Formula & Space group & System & Functional & Remark & Result & lab value \\
\hline
Pd3Ni3Mn2N2 & P4mm & - & DFT (PBE) & - & ρ$_{calc}$ 8.308 g/cm^3; average distance from each atom to its closest neighbor 2.103 Å; a-axis lattice constant 4.001 Å; c lattice constant 7.906 Å; average nearest-neighbor distance at the 12-coordinate Mn site 2.821 Å & - \\
ordered SnS$_{1.5}$Se$_{0.5}$ & - & nanosheet, isotropic in-plane strain of +3% & HSE06@PBE & doubtful & E$_{vac}$ − E$_{CBM}$ 5.03 eV & - \\
TaLaO$_{4}$ & Cmc2$_{1}$, #36 & -2.4% isotropic strain within the (001) plane & MACE-MPA-0 (machine-learned potential) & - & average volume per atom 13.8 Å³/atom & unstrained TaLaO4 (Cmc21): volume = 13.61 Å³/atom (diffraction) \\
WCuSr$_{2}$O$_{6}$ & Fm$\bar{3}$m, #225 & - & DFT (PBEsol) & - & ρ$_{calc}$ 7.003 g/cm^3; average distance from each atom to its closest neighbor 2.103 Å; a-axis lattice constant 7.894 Å; average nearest-neighbor distance at the 6-coordinate Cu site 2.031 Å & - \\
MoWN & I4$_{1}$md, #109 & - & DFT (PBEsol) & - & average volume per atom 11.9 Å³/atom & - \\
H$_{4}$GaNF$_{4}$ & I4/mcm, #140 & - & PET-MAD-S 1.6+D3(BJ) (machine-learned potential) & - & average volume per atom 8.6 Å³/atom & - \\
NiAs-type PtSb & P6$_{3}$/mmc, #194 & -2% isotropic strain within the (11$\bar{2}$0) plane & PET-OMAD-S (machine-learned potential) & - & E$_{strained}$ − E$_{unstrained}$ 10.10 meV/atom; mean in-plane stress σ$_{∥}$ (positive = tensile) -3.916 GPa & - \\
Pt$_{3}$SSe$_{5}$ & - & nanosheet & DFT (PBE) & doubtful & VBM depth below vacuum 5.62 eV & - \\
Al$_{2}$InP$_{3}$ & Pmm2, #25 & uniaxial strain ε = +2% along [010] & GFN1-xTB (tight binding) & - & average volume per atom 23.2 Å³/atom & - \\
WZ GaAs & - & uniaxial strain ε = +3.6% along [0001] & B3LYP & - & calculated band gap 1.25 eV & unstrained GaAs (phase not stated): band gap = 1.4 eV (direct, absorption edge) \\
CuCo$_{2}$Ti & P3m1, #156 & - & PW91 & - & total magnetic moment per atom 0.76 μ_B/atom & - \\
WS2 & - & sheet, -0.5% uniaxial strain along a shortest lattice vector & HSE06 hybrid DFT & - & calculated band gap 2.33 eV & - \\
MoReS4 & Cm & - & rev-vdW-DF2 & - & E$_{f}$ -0.73 eV atom⁻¹ & - \\
CdZnTe2 & P3m1 & - & DFT (PBE) & - & a-axis lattice constant 4.496 Å; c lattice constant 7.434 Å; ρ$_{calc}$ 5.524 g/cm^3; average distance from each atom to its closest neighbor 2.722 Å & - \\
NbTaLiKO$_{6}$ & C2, #5 & - & DFT (PBE) & doubtful & m$_{h}$* (harmonic average over directions) 1.753 mₑ & - \\
Sb2Se2Te & R3m & +3% biaxial strain in the (0001) plane & PET-MAD-S 1.6+D3(BJ) (machine-learned potential) & - & average volume per atom 29.7 Å³/atom & unstrained Sb2Se2Te (R3m): volume = 28.79 Å³/atom (diffraction) \\